Computed values

Zn4MgTe4S (I-4) by PBEsol (remark: without LO-TO splitting) -> highest phonon wavenumber at q = 0 (without LO–TO splitting) 284 cm^-1
RhCu2Al (P4/mmm) by vdW-DF -> theoretical band gap Eg 0.00 eV
BaH2 (Pnma) by PET-OMAD-S (machine-learned potential) -> B0 29 GPa
ZnAgRhH6 (F-43m) by MS2 -> theoretical Eg^dir 2.256 eV
Al2Mo (Pmmn) by HSE06 -> average DOS within approximately ±0.2 eV of the Fermi level 0.264 states/eV per atom
Cu2HfMg (P4/mmm) by PBEsol+SOC -> average DOS within approximately ±0.2 eV of the Fermi level 0.675 states/eV per atom
MoW2Ta (Imm2) by LDA -> average DOS within approximately ±0.2 eV of the Fermi level 0.383 states/eV per atom, mean magnitude of the group velocity on the Fermi surface 8.057 10⁵ m/s
ordered AlP0.75Sb0.25 (Amm2), -2.4% uniaxial strain along [100] by GFN1-xTB (tight binding) -> energy difference ΔE with respect to the unstrained lattice 4.038 meV atom⁻¹, uniaxial stress (tension positive) -2.492 GPa
potassium tellurate (I-42m) by SCAN+rVV10 -> mean atomic volume 25.4 Å3/atom; vs measured: K2TeO4 (Pnma): volume = 18.52 Å³/atom (diffraction)
Sn2InAu (P4/mmm) by PBEsol (remark: without LO-TO splitting) -> highest phonon wavenumber at q = 0 (without LO–TO splitting) 109 cm^-1
germanium phosphide (P-6m2) by PBEsol+D3(BJ) -> average DOS within approximately ±0.2 eV of the Fermi level 0.385 states/eV per atom, mean magnitude of the group velocity on the Fermi surface 11.39 10⁵ m/s, E − E(P-3m1) 150.1 meV atom⁻¹
Mg4KP3 (P4/mmm) by r²SCAN -> electron band mass 0.41 m_0
SrLiSb (P4/nmm) by PET-OMat-S (machine-learned potential) -> mean atomic volume 28.0 Å3/atom; vs measured: SrLiSb (Pnma): volume = 27.29 Å³/atom (diffraction)
ordered Mg0.5Cd0.5S (P3m1), -1% uniaxial strain along [1-100] by PBEsol on HSE06 bands + spin-orbit coupling -> mean mobility of electrons over crystal directions at 300 K 263.2 cm²/(V s), longitudinal electron mobility (parallel to stress, 300 K) 270.1 cm²/(V s), mean electron mobility transverse to the applied stress at 300 K 259.8 cm²/(V s), hole mobility μh at 300 K (averaged over directions) 21.16 cm²/(V s), longitudinal hole mobility μh (along the stress, T = 300 K) 38.55 cm²/(V s), average hole mobility perpendicular to the stress at 300 K 12.46 cm²/(V s)
Pt3Al (Pm-3m), +1.6% biaxial strain in the (110) plane by CHGNet 0.3.0 (machine-learned potential) -> mean atomic volume 15.3 Å3/atom
β1-trinickel silicide, +6.75% shear strain between [110] and [001] by HSE12s (remark: without LO-TO splitting) -> highest phonon wavenumber at q = 0 (without LO–TO splitting) 357 cm^-1
Ca2Ge (Fm-3m), -0.75% biaxial strain in the (001) plane by HSE06 -> theoretical Eg^dir 1.028 eV
CsRbLi2Te2 (P4mm) by r²SCAN -> theoretical Eg^dir 2.818 eV
Hf2N2S (I4/mmm) by WC (remark: doubtful) -> electron band mass 0.31 m_0
ZnTiZr2 (P42/mmc) by MS-B86bl (remark: doubtful: it includes the strain energy of another functional's geometry) -> formation enthalpy -0.09 eV/atom
Co2Al2Si (P-3m1) by MACE-MPA-0 (machine-learned potential) -> B0 183 GPa
MgCa2S3 (Cc), on the lattice of Ca2MgSe3 by r²SCAN -> mean nearest-neighbor separation 2.659 Å, average nearest-neighbor distance at the 4-coordinate S site 2.754 Å
gamma-indium monoselenide by LDA -> theoretical band gap Eg 0.17 eV; vs measured: band gap = 1.25 eV (γ, single crystal, 298 K, PL peak energy, exfoliated multilayer flake about 20 nm thick, photoluminescence)
barium platinate (C2/m) by PBEsol -> static dielectric constant ε0 16.6
Zn2Ir4TaHf (P4/mmm) by PBEsol -> minimum optical phonon frequency ω_min at the Γ point (imaginary modes negative) 92.65 cm^-1, e-ph resistivity at 300 K (I ∥ ab) 19.46 uOhm cm, phonon-limited resistivity along the c axis at 300 K 3.732 uOhm cm, total EPC strength λ 0.217, electron mean free path (EMFP) at 300 K 16.30 nm
NbCuGe (I4/mmm) by PET-OMat-S (machine-learned potential) -> shear modulus (VRH average) 75.67 GPa, aggregate Young's modulus Y (VRH) 195.0 GPa, C11 239.8 GPa, C12 114.3 GPa, C13 106.5 GPa, C33 247.5 GPa
GaPd (Pm-3m) by HSE06 (remark: without LO-TO splitting) -> highest phonon wavenumber at q = 0 (without LO–TO splitting) 148 cm^-1
PtIrSi (F-43m) by PET-OMAD-S (machine-learned potential) (remark: without LO-TO splitting) -> highest phonon wavenumber at q = 0 (without LO–TO splitting) 368 cm^-1
Cd3Ti4 (P6/mmm) by r²SCAN (remark: doubtful) -> crystallographic density Dx 6.695 g/cm3, mean nearest-neighbor separation 2.678 Å, length of lattice vector a 5.394 Å, unit-cell parameter c 5.204 Å, average nearest-neighbor distance at the 12-coordinate Cd site 2.931 Å
Pb5CdS2Se4 (P1) by PBEsol (remark: doubtful: two programs disagree under PBEsol) -> mean atomic volume 26.7 Å3/atom
BaPdZnGa (Cm) by r²SCAN -> mean atomic volume 24.6 Å3/atom
barium triselenide (Cmcm) by r²SCAN+rVV10 -> mean atomic volume 33.2 Å3/atom; vs measured: BaSe3 (P-421m): volume = 28.15 Å³/atom (diffraction)